First-principles data

With DFT-HSE06, we obtain for MoW₂Si₂C₅ (No. 156) a calculated band-gap energy of 0.00 eV.

Calculations on Sn₂LiAgBr₆ (No. 146) (on the lattice of NaLiSn2Br6) with DFT-HSE06 yield a calculated band-gap energy of 3.68 eV.

Calculations on Pb₂Se₃ (No. 166) with mBEEF yield a calculated band-gap energy of 0.00 eV.

Calculations on YNaAs₂O₇ (No. 5) (-2% uniaxial strain along [100]) with DFT-HSE06 yield a calculated band-gap energy of 5.87 eV.

With DFT-HSE06, we obtain for ordered Sn₀.₀₆₂₅Ge₀.₇₅Si₀.₁₈₇₅ (No. 156) a calculated band-gap energy of 0.19 eV.

With r²SCAN+SOC, we obtain for InAlAc₂Te₄ (No. 6) a calculated band-gap energy of 1.33 eV.

Calculations on ZnS (zinc sulphide) (No. 59) with DFT-PBEsol yield a calculated band-gap energy of 2.04 eV. Experimentally, ZnS (zinc blende, F-43m) has a band gap of 3.7 eV.

Calculations on MgSiPBi (I212121) with r²SCAN+D4+SOC yield a calculated band-gap energy of 0.24 eV.

Calculations on OsHBr₆ (No. 12) with TPSSh yield a calculated band-gap energy of 1.03 eV.

Calculations on BeS (beryllium sulphide) (No. 164) (-1% biaxial strain in the (0001) plane) with DD-PBE0 yield a calculated band-gap energy of 5.23 eV. Experiment gives unstrained BeS (F-43m) a band gap of 5.5 eV.

With DFT-HSE06, we obtain for rock-salt calcium telluride (No. 225) (at 1.5 GPa) a calculated band-gap energy of 2.27 eV. In experiments on CaTe (Fm-3m) at ambient pressure, the optical gap is 4.1 eV.

Calculations on CaCsCO₃F (No. 187) with evGW0@r²SCAN yield a calculated band-gap energy of 7.20 eV.

With HSEsol, we obtain for Ni₂Pd₃Mg (No. 164) a calculated band-gap energy of 0.00 eV.

With PBEsol+DMFT, we obtain for Au₃Fe (No. 59) a calculated band-gap energy of 0.00 eV.

Calculations on AgCuFr₂O₄ (No. 38) with MN12-L yield a calculated band-gap energy of 1.56 eV.

With HISS, we obtain for Ta₂TiHfGe₂ (No. 99) a calculated band-gap energy of 0.00 eV.